Q: What does r2SCAN give for TiTa2O6 [P42/mnm]?
A: The enthalpy of formation is -3.0 eV per atom.

Q: What does Boltzmann equation in PET-MAD, on a structure that the potential relaxed and DFT didn't give for orthorhombic Al2AgKS4 [Pbca] (temperature: 300)?
A: The mean phonon thermal conductivity κ_ph at 300 K from the Peierls-Boltzmann equation with a learned interatomic potential is 0.57 W/m-K, the largest eigenvalue of the κ_l tensor at 300 K (MLIP + BTE) is 0.68 W/m-K, the Boltzmann-transport lattice thermal conductivity κ_l along the poorest-conducting direction at 300 K from a machine-learned force field is 0.48 W/m-K, the lattice thermal conductivity anisotropy ratio κ_max/κ_min at 300 K (BTE, machine-learned potential) is 1.41, the average lattice thermal conductivity without isotope scattering at 300 K from the Boltzmann transport equation with a machine-learned interatomic potential is 0.57 W/m-K and the mean relative phonon linewidth at 300 K (BTE, machine-learning potential) is 7.13 %.

Q: What does r2SCAN give for Cr3MnB8 [Pm]?
A: The ρ_calc is 5.32 g/cc, the energy relative to the most stable decomposition products is 47 meV per atom, the crystal binding energy relative to isolated atoms is 5.58 eV per atom and the Fermi-level density of states is 0.34 per eV per atom.

Q: What does r2SCANh give for BaZrO3 [Pm-3m]?
A: The average volume per atom is 15 Å³ per atom.

Q: What does r2SCAN+rVV10 give for rhombohedral NbAgN2 [R-3m]?
A: The magnetic moment per atom is 0.0 Bohr magnetons per atom.

Task: estimate the r2SCAN result for AlAs [Pbam].
Answer: ρ_calc 3.63 g/cc, energy relative to the most stable decomposition products 43 meV per atom and crystal binding energy relative to isolated atoms 3.81 eV per atom
Experimentally, AlAs (zincblende, F-43m) has a density of 3.76 g/cm³ and a cohesive energy of 774 kJ/mol (298 K, atomization enthalpy from thermochemical data).

Q: What does r2SCAN+rVV10 give for Bi4MnS7 [P-3m1]?
A: The largest site-resolved magnetic moment is 4.40 μB, the μ_0M_s is 0.00 T and the energy of the lowest non-ferromagnetic order relative to the ferromagnetic state is -3 meV per magnetic atom.

Task: estimate the Boltzmann equation in PET-MAD, on a structure that the potential relaxed and DFT didn't result for rhombohedral CuLaO2 [R-3m] (temperature: 300, grain: 20).
Answer: κ_l,avg (grain size 20 nm, 300 K, MLIP-BTE) 3.39 W/m-K

Q: What does r2SCAN give for Lu3HfPt4Sn4 [P-62m]?
A: The magnetic moment per atom is 0.0 Bohr magnetons per atom.

Q: What does r2SCAN give for a (10-14)-oriented rhombohedral V3ON surface [R-3]?
A: The work function Φ is 3.5 eV.

Task: estimate the AMSET (on r2SCAN's bands) result for hexagonal InGeAsS [P6_3mc] (wavelength: 580, thickness: 500, diameter: 5, bias: 0, gap: HSE06, bands: semilocal).
Answer: μ_n (photodiode) 321.6 cm² V⁻¹ s⁻¹ and μ_h (photodiode) 236.7 cm² V⁻¹ s⁻¹

Task: estimate the HSE06 result for GdB3O6 [P-1].
Answer: calculated bandgap 7.4 eV

Task: estimate the HSE06 result for hexagonal boron nitride (BN) [P6_3/mmc].
Answer: calculated bandgap 5.5 eV
In experiments on BN (hexagonal, P63/mmc), the band gap is 6.4 eV (approximate).

Task: estimate the Boltzmann equation in PET-MAD, on a structure that the potential relaxed and DFT didn't result for orthorhombic WRbSbO6 [Ima2] (temperature: 300).
Answer: wave-like tunneling fraction of κ_L at 300 K from the Boltzmann transport equation with a machine learning potential 19.00 %, four-phonon scattering rate normalized to the total rate for heat-carrying phonons at 300 K (BTE with MLP force constants) 9.0 %, mean free path above which phonons carry half of the heat at 300 K (Boltzmann transport, machine-learned potential) 3.7 nm, a-axis lattice thermal conductivity at 300 K (BTE, machine-learned potential) 2.57 W/m-K, MLIP-BTE κ_l ∥ b at 300 K 2.05 W/m-K and lattice thermal conductivity along [001] at 300 K obtained by solving the BTE with MLIP force constants 1.93 W/m-K

Q: What does r2SCAN, of the electrons alone, at long wavelengths give for tetragonal lanthanum niobate (LaNbO4) [I4_1/a]?
A: The birefringence is 0.049 and the refractive index (RI) is 2.081.
Measurements on LaNbO4 (C2/c) find a refractive index of 2.105 (at 589 nm, middle principal value).

Q: What does HSE06 give for monoclinic neodymium tantalate (NdTaO4) [P2/c] (remark: 4f levels left out)?
A: The calculated bandgap is 5.6 eV.

Q: What does r2SCAN+rVV10 give for a (11-20)-oriented hexagonal BiPb2In surface [P-6m2]?
A: The surface formation energy is 0.4 J/m^2.

Task: estimate the Boltzmann equation in r2SCAN result for tetragonal GaGe6As [I-42m] (temperature: 300).
Answer: isotropic average of the lattice thermal conductivity at 300 K at the r2SCAN level 35.2 W/m-K, lattice thermal conductivity along the least conductive direction at 300 K (BTE, r2SCAN) 33.31 W/m-K, ratio of κ_L in the most conductive direction to that in the least conductive at 300 K (Boltzmann transport, r²SCAN) 1.09, r2SCAN Boltzmann-equation mean phonon linewidth relative to frequency at 300 K 0.48 % and relative coherence contribution to the lattice thermal conductivity at 300 K (BTE, r2SCAN) 0.97 %

Q: What does Boltzmann equation in PET-MAD, on a structure that the potential relaxed and DFT didn't give for orthorhombic Be2ZnS3 [Cmc2_1] (temperature: 300)?
A: The mean phonon thermal conductivity κ_ph at 300 K from the Peierls-Boltzmann equation with a learned interatomic potential is 22.21 W/m-K, the largest eigenvalue of the κ_l tensor at 300 K (MLIP + BTE) is 24.14 W/m-K, the Boltzmann-transport lattice thermal conductivity κ_l along the poorest-conducting direction at 300 K from a machine-learned force field is 20.10 W/m-K, the lattice thermal conductivity anisotropy ratio κ_max/κ_min at 300 K (BTE, machine-learned potential) is 1.20, the average lattice thermal conductivity without isotope scattering at 300 K from the Boltzmann transport equation with a machine-learned interatomic potential is 23.12 W/m-K and the mean relative phonon linewidth at 300 K (BTE, machine-learning potential) is 0.60 %.

Task: estimate the r2SCAN+U result for tetragonal V2BeO4 [I4_1/a].
Answer: compression modulus 201 GPa

Task: estimate the r2SCAN result for monoclinic CaVO5As [P2_1].
Answer: calculated bandgap 0.3 eV

Q: What does PBEsol give for tetragonal RhZr4N2 [I4/mmm]?
A: The enthalpy of formation is -1.3 eV per atom.

Q: What does HSE06 give for δ-gallium selenide [P6_3mc]?
A: The calculated bandgap is 1.9 eV.
Experimentally, GaSe (P63mc) has a band gap of 3.5 eV (film, 1 layer, 77 K, scanning tunnelling spectroscopy).

Task: estimate the r2SCAN result for orthorhombic Sr2AgSc2Ge2VO12 [Ibca].
Answer: enthalpy of formation -2.7 eV per atom